{"compound": "BiIn3PAs3", "space_group": "Amm2", "method": "vdW-DF-cx", "remark": "doubtful: it includes the strain energy of another functional's geometry", "heat of formation [eV/atom]": 0.00}
{"compound": "SrC2N2Se2", "space_group": "C2/c", "method": "PBE", "remark": "doubtful: it includes the strain energy of another functional's geometry", "heat of formation [eV/atom]": -0.33}
{"compound": "tetragonal AlMgLuC2", "space_group": "P-4m2, tetragonal", "method": "PET-OMAD-S (machine-learned potential)", "heat of formation [eV/atom]": 0.14}
{"compound": "tetragonal Ti2SnSr3O9", "space_group": "P4/mmm, tetragonal", "method": "r2SCAN", "remark": "doubtful: it includes the strain energy of another functional's geometry", "heat of formation [eV/atom]": -3.15}
{"compound": "monoclinic ReMoS3Se", "space_group": "Pm, monoclinic", "method": "MACE-MPA-0 (machine-learned potential)", "remark": "doubtful: it includes the strain energy of another functional's geometry", "heat of formation [eV/atom]": -0.58}
{"compound": "monoclinic NbTaSc2O8", "space_group": "P2, monoclinic", "method": "LDA", "heat of formation [eV/atom]": -3.69}
{"compound": "β-Si3N4", "space_group": "P63/m", "method": "PBE+D3(BJ)", "remark": "doubtful: it includes the strain energy of another functional's geometry", "heat of formation [eV/atom]": -1.21, "experiment": "formation enthalpy -828 kJ/mol (powder, 298.15 K, fluorine combustion calorimetry)"}
{"compound": "tetragonal AuPt2Fe", "space_group": "P4/mmm, tetragonal", "method": "PBEsol", "remark": "not the ground state", "heat of formation [eV/atom]": -0.03}